Simulation summary

hybrid DFT (HSE06) predicts that Cs3SO4Cl (P-43m) has a calculated direct gap E_g,dir of 5.284 eV.
optPBE-vdW gives B2 RhAl (Pm-3m) (+1% (111) biaxial strain) a V/N of 13.8 Å³ per atom.
DFT (r2SCAN) predicts that Sr2ZnSi (Amm2) has a density of states within about 0.2 eV of the Fermi energy of 0.560 states/eV per atom, a ⟨v_F⟩ of 2.484 10⁵ m/s, a direction-averaged Drude plasma frequency of 1.850 eV and a (ρλ)_avg over directions of 37.53 10⁻¹⁶ Ω m².
PET-OMAD-S+D3(BJ) (machine-learned potential) gives wurtzite MgTe (-0.75% (0001) biaxial strain) a V/N of 31.8 Å³ per atom. In experiments on unstrained MgTe (P63mc), the volume is 33.00 Å³/atom (diffraction).
rSCAN predicts that LuNiSiN (P4/nmm) has a calculated energy band gap of 0.00 eV.
DD-PBE0 predicts that Ca3Se2Te (P-3m1) (P = 3 GPa) has a calculated energy band gap of 2.26 eV.
DFT (r2SCAN) predicts that rock-salt YN (+1.5% uniaxial deformation along [001]) has a V/N of 14.8 Å³ per atom. In the lab, unstrained YN (Fm-3m) shows a volume of 14.65 Å³/atom (diffraction).
DFT (r2SCAN) predicts that Pt2CuIn (Cmmm) has a B_0 of 186 GPa.
HISS gives CaNi4O8 (R-3m) (-1% uniaxial deformation along [0001]) a magnetic moment per atom of 0.15 μB/atom.
GFN1-xTB (tight binding) gives PbSi4C5 (I-4m2) (remark: doubtful) a harmonic mean of the directional hole effective masses of 0.963 m₀.
hybrid DFT (HSE06) gives Be3N2 (P63/mmc) (+2.4% biaxial strain in the (0001) plane, other dimensions held) a mean nearest-neighbor separation of 1.701 angstrom, a minimum first-shell coordination distance d_min of Be of 1.666 angstrom and a longest Be bond length in the first coordination shell of 1.836 angstrom.
hybrid DFT (HSE06) predicts that VRuCoSi3 (R3m) (at 6 GPa) has a density of states within about 0.2 eV of the Fermi energy of 0.380 states/eV per atom.
SOGGA predicts that Rb2CdF2I2 (I4/mmm) (-0.5% (001) biaxial strain) has a V/N of 27.6 Å³ per atom.
DFT-PBEsol gives VW3CN3 (Pmm2) a B_0 of 391 GPa.
r²SCAN-L predicts that MgCd2SeTe2 (Cm) (P = 8 GPa) has a calculated energy band gap of 1.84 eV.
DFT (r2SCAN) gives BaRh3Ga2 (P6/mmm) a c-axis resistivity–mean free path product of 6.998 10⁻¹⁶ Ω m².
hybrid DFT (HSE06) predicts that La2Ru3Pt (R-3m) (remark: doubtful: it includes the strain energy of another functional's geometry) has a ΔE_f of -0.48 eV per atom.
SOGGA gives PbSnSSe (R3m) a ΔE_f of -0.48 eV per atom.
DFT-PBEsol predicts that TiRuV2N4 (P3m1) has a lowest zone-center optical phonon frequency (negative if imaginary) of 94.73 cm-1.
DD-RSH-CAM predicts that Cs2SrI3Cl (Immm) (constrained to the Cs2CaI3Cl lattice) has a calculated direct gap E_g,dir of 6.672 eV.
DFT (r2SCAN) gives Rb4I3BrF4 (Amm2) (+1.5% uniaxial deformation along [001]) a calculated energy band gap of 1.77 eV.
SevenNet-0 (machine-learned potential) gives Cd2ZnTe3 (P3m1) (+1% (0001) biaxial strain) a lowest zone-center optical phonon frequency (negative if imaginary) of 28.02 cm-1.
DFT-PBEsol predicts that L21 Co2FeSn has a lowest zone-center optical phonon frequency (negative if imaginary) of 177.8 cm-1.
hybrid DFT (HSE06) gives Au5Sn (R32) (at 15 GPa) (remark: without LO-TO splitting) a highest-frequency Γ mode without LO–TO splitting of 169 cm-1.